Calculated properties

HSE06@PBE gives GaAgSeS (I2_12_12_1, #24) (m/n superlattice, m = 1, n = 1) a calculated band gap of 1.66 eV. Experiment gives GaAgSeS (alloy, I-42d) a band gap of 2.33 eV (nanostructure, UV-vis absorption edge extrapolation).
DFT (PBE) predicts that TiHfW2O8 (Pmmm, #47) (m/n superlattice, m = 1, n = 1) has a volume of 11.7 Å³ per atom.
DFT-LDA predicts that H2Cd2O2BrCl (P3m1, #156) (m/n superlattice, m = 2, n = 2) has a mean electron effective mass of 0.26 electron masses.
WC gives Al2Ga2Se3S3 (P1, #1) (m/n superlattice, m = 2, n = 2) (remark: doubtful: it includes the strain energy of another functional's geometry) a formation energy of -0.80 eV per atom.
DFT (PBEsol) gives CuAu-ordered In0.5Ga0.5P (P-4m2, #115) a mean electron effective mass of 0.08 electron masses. Experiment gives In0.5Ga0.5P (alloy, F-43m) an electron mass of 0.092 m_e (film, optically detected cyclotron resonance).
PW91 predicts that FeCoB2 (Amm2) has a net magnetic moment of 0.17 μB per atom.
DFT (PBE) gives PdRh (Pmmm) (3 + 3 superlattice) a volume of 14.7 Å³ per atom.
rev-vdW-DF2 gives a nanosheet of CrPCl a largest spin moment on one atom of 2.355 μB.